CsInH4 in I-42m by AFQMC on cohesion (with the RPA's size correction) → cohesive energy from auxiliary-field quantum Monte Carlo 2.24 eV/atom, ratio of the correlation contribution to the total cohesive energy 28 %
TiGeSe₃ in P1̄ by r2SCAN+rVV10 → atomic volume 23.0 Å³ per atom
Co₃O₅B in P2/m by r2SCAN+U → highest magnetic moment on any atom 2.58 μ_B, spontaneous magnetization 0.42 T, energy of the lowest non-ferromagnetic order relative to the ferromagnetic state -18 meV per magnetic atom [measured: Co3O5B (Pbam): ordered moment = 3.8 μB (for Co, the largest of four cobalt sites, at a low temperature, by neutron diffraction)]
Pa₂CoCeO₈ in I4/mmm by r2SCAN+U → highest magnetic moment on any atom 2.72 μ_B, spontaneous magnetization 0.00 T, energy of the lowest non-ferromagnetic order relative to the ferromagnetic state -1.8 meV per magnetic atom
NbV2B6 in P6/mmm by DFT-r2SCAN → formation energy -0.76 eV/atom
Cu2(PO4)Cl in P21/c by DFT-r2SCAN → calculated bandgap energy 0.90 eV
AuLaAs in P6₃/mmc by DFT-r2SCAN → volumetric mass density 9.43 g cm⁻³, energy of cohesion 4.56 eV/atom, Fermi-level density of states 0.09 per eV per atom
IrAlMn₂O₆ in R3 by r2SCAN+U → volumetric mass density 6.81 g cm⁻³, energy above the lowest-energy combination of other phases 89 meV per atom, Fermi-level density of states 0.17 per eV per atom
Cs₂H₂S₃O₁₁ in C2 by r2SCAN+rVV10 → volumetric mass density 3.04 g cm⁻³, energy above the lowest-energy combination of other phases 32 meV per atom, energy of cohesion 4.19 eV/atom
Lu2Cu3In in P63/mmc by DFT-r2SCAN → magnetic moment per atom 0.00 μ_B/atom
RbSb4F13 in P1 by r2SCAN+D3 → volumetric mass density 4.35 g cm⁻³, energy above the lowest-energy combination of other phases 47 meV per atom
Ag₂CuCs₃P₂ in C2/m by DFT-r2SCAN → calculated bandgap energy 1.50 eV
B₂SeS₂ in R32 by r2SCAN+rVV10 → magnetic moment per atom 0.00 μ_B/atom
GaMgLa in Imma, no spin by DFT-r2SCAN → bulk modulus 54 GPa
TiCu₂Cs₂S₄ in P4₂/mcm by DFT-PBE → calculated bandgap energy 1.58 eV
AgRb₂SbCl₆ in Fm3̄m by HSEsol → calculated bandgap energy 2.01 eV
K3Cr4F12 in R-3 by r2SCAN+U+rVV10 → atomic volume 14.2 Å³ per atom
Co₃La₂ in Cmce by DFT-r2SCAN → atomic volume 20.0 Å³ per atom [measured: volume = 19.59 Å³/atom (diffraction)]
In₂IrTh₆ in I4/m by DFT-PBE → calculated bandgap energy 0.00 eV
FeU₂P₂ in P6₃/mmc by DFT-r2SCAN (remark: the magnetic order is undecided) → highest magnetic moment on any atom 2.09 μ_B, spontaneous magnetization 0.00 T, abs(P(E_F)) 0.0 %
NiCrF6 in R-3 by DFT-r2SCAN → formation energy -2.58 eV/atom
OsNaO₃ in Pnma by DFT-r2SCAN → max. AM spin splitting 0.18 eV, avg. altermagnetic splitting ΔE_avg 0.030 eV, E(lowest non-altermagnetic order) − E(lowest altermagnetic order) 64.2 meV per magnetic atom
BaAs₂ in C2/c by DFT-HSE06 → calculated bandgap energy 0.74 eV
CuCl2 in P21/c by DFT-r2SCAN → magnetic moment per atom 0.00 μ_B/atom
Fe₂CsSb₂ in Cmcm by DFT-r2SCAN → magnetic moment per atom 0.00 μ_B/atom
MnSbS₂Cl in Pnma by r2SCAN+rVV10 → current spin polarization P (maximized over direction) 0.0 %, max. AM spin splitting 0.00 eV, avg. altermagnetic splitting ΔE_avg 0.000 eV, E(lowest non-altermagnetic order) − E(lowest altermagnetic order) -19.8 meV per magnetic atom
BiCs₂Cl₆ in I4/mmm by r2SCAN+rVV10 → volumetric mass density 4.06 g cm⁻³, energy above the lowest-energy combination of other phases 9 meV per atom, energy of cohesion 3.02 eV/atom, Fermi-level density of states 0.22 per eV per atom
LuLaRb₂O₄ in P2/m by DFT-r2SCAN → formation energy -2.86 eV/atom
Ti₂HfScN₅ in Cm by DFT-r2SCAN → volumetric mass density 6.22 g cm⁻³, energy of cohesion 6.69 eV/atom
ZnK₂I₄ in P2₁ by r2SCAN+rVV10 → magnetic moment per atom 0.00 μ_B/atom
CeRhGe2 in Cmcm by DFT-PBE → magnetic moment per atom 0.00 μ_B/atom
Tm₂BaO₄ in Cmcm by DFT-PBE → volumetric mass density 8.28 g cm⁻³, energy above the lowest-energy combination of other phases 40 meV per atom